Ti2NbGe2 [P4/mbm, No. 127], neutral point defect v_Ti, 40-atom cell / PBEsol / density of states within about 0.4 eV of the Fermi level: 0.597 states/eV per atom
Na2CaP2O7 [P-1] / RS-DDH / calculated widest gap near the Fermi level: 9.122 eV / calculated gap between filled and empty levels: 9.122 eV
Ru5Ir [P-62m, No. 189] / r2SCAN / lattice constant a: 4.695 Å / lattice constant c: 4.276 Å / density: 14.19 g/cm³ / mean distance to the nearest neighbour: 2.648 Å / shortest distance between two atoms: 2.647 Å
SrY2Te4 [Cmcm, No. 63] / HSE12 / calculated smallest direct gap: 1.847 eV
(100) Hf2Si surface [I4/mcm, No. 140], 6.5 Å film / r2SCAN / density of states within about 0.2 eV of the Fermi level: 0.723 states/eV per atom
(110) Pd2In surface [C2/m, No. 12], 3.7 Å film / r2SCAN / surface energy: 1.43 J/m2
TbNi2B2C [I4/mmm, No. 139] / PBEsol / density of states within about 0.2 eV of the Fermi level: 1.384 states/eV per atom / spin polarisation near the Fermi level: -70.09 % / largest spin moment on one atom: 5.864 μB
Mg2Cu3Ge [P63/mmc, No. 194] / HSE06 / density of states within about 0.4 eV of the Fermi level: 0.165 states/eV per atom
Y6As2SbBi3 [P-1, No. 2], point defect La_Y (next to 3 As and 3 Bi), 1 in 18 / r²SCAN+SOC (remark: doubtful: it includes the strain energy of another functional's geometry) / substitution energy: -0.14 eV
TiTaAl4 [I-4m2, No. 119], neutral point defect N_i, 24-atom cell, from the pure elements / PET-OMAD-S (machine-learned potential) / formation energy: -1.22 eV
Mo2VO6 [P42/mnm, No. 136] / PBEsol (remark: doubtful) / formation energy: -2.14 eV/atom
YLuLa6O2 [Pmma, No. 51] / PBEsol / volume: 26.2 Å³/atom
Ba2CuGa3Al4 [P-4m2] / r²SCAN+rVV10 / density of states within about 0.4 eV of the Fermi level: 0.335 states/eV per atom
Ti2SiO6 [Cc, No. 9] / PBEsol / calculated band gap: 3.67 eV
Zr3Au2Zn4, (001) film, about 14 Å thick ({10-11} on the underlying hexagonal axes), with Cu for the outermost Zn / HSE12s / work function: 3.94 eV
ZrSn3S4Se4 [Cm, No. 8], point defect In_Sn (next to 2 S and 4 Se), 1 in 6 / PET-OMat-S (machine-learned potential) / substitution energy: 0.29 eV
zinc-blende SiGe, point defect Ni_Si, 1 in 27 / r²SCAN+rVV10 (remark: doubtful) / net spin moment of the cell: 0.250 μB / largest spin moment on one atom: 0.092 μB
Mo4Rh5Zn [P4/mmm, No. 123] / PBEsol (remark: without LO-TO splitting) / highest zone-center phonon: 258 cm-1
face-centered cubic Pd, point defect Ta_Pd, 6.25% Ta / SCAN+rVV10 / density of states within about 0.4 eV of the Fermi level: 1.182 states/eV per atom
Ga5Al3P2As6 [Pm, No. 6] / r2SCAN / lattice constant a: 6.883 Å / lattice constant b: 3.975 Å / lattice constant c: 13.17 Å
BaRu2O8 [C2/m] / PBEsol / magnetic moment: 0.18 μB/atom
(110) HfMnIrRh surface [F-43m, No. 216], 6.6 Å film / r2SCAN / magnetic moment: 1.12 μB/atom
LiLa2FeO6 [R-3, No. 148], point defect Pb_Fe, 1 in 4 / TASK (remark: not the ground state) / net spin moment of the cell: 8 μB / largest spin moment on one atom: 2.831 μB
ilmenite-type ZnTiO3 [R-3], Ni substituting for Zn, 12.5% Ni / r2SCAN / net spin moment of the cell: 2 μB / largest spin moment on one atom: 1.667 μB
(010) SnGeTe2 surface [Cm, No. 8], 10.7 Å film / optB86b-vdW / ionization potential: 4.68 eV
delafossite AgInO2 [R-3m], Hf substituting for Ag, 1 in 7 / BLYP (remark: doubtful) / net spin moment of the cell: 0.483 μB / largest spin moment on one atom: 0.239 μB
La2NiO4 [Cmce, No. 64] / HSE06 / calculated widest gap near the Fermi level: 2.085 eV / calculated gap between filled and empty levels: 2.085 eV / largest spin moment on one atom: 1.723 μB [observed: optical gap = 4.0 eV (for charge-transfer excitations, at an unstated temperature), ordered moment = 1.7 μB (for Ni, roughly, by neutron diffraction)]
Ta4WC2N3 [Cm, No. 8], neutral point defect N_C (site 2 of 2), 30-atom cell / r2SCAN / mean outward shift of the defect site's first shell of neighbours: 0.007 Å / largest shift of a host atom: 0.012 Å
PtAl, slab model of the (110) surface, about 9 Å thick, with Si for the outermost Al / LDA / calculated band gap: 0.00 eV
RuAl12 [Im-3, No. 204], neutral point defect v_Al, 26-atom cell / HISS / density of states within about 0.4 eV of the Fermi level: 0.230 states/eV per atom
Ta3Al2C [P4132, No. 213] / PBEsol / volume: 14.5 Å³/atom
2H-YCuO2 [P63/mmc] / HSE06 / calculated widest gap near the Fermi level: 3.975 eV / calculated gap between filled and empty levels: 3.975 eV [observed: YCuO2 (phase not stated): optical gap = 3.5 eV]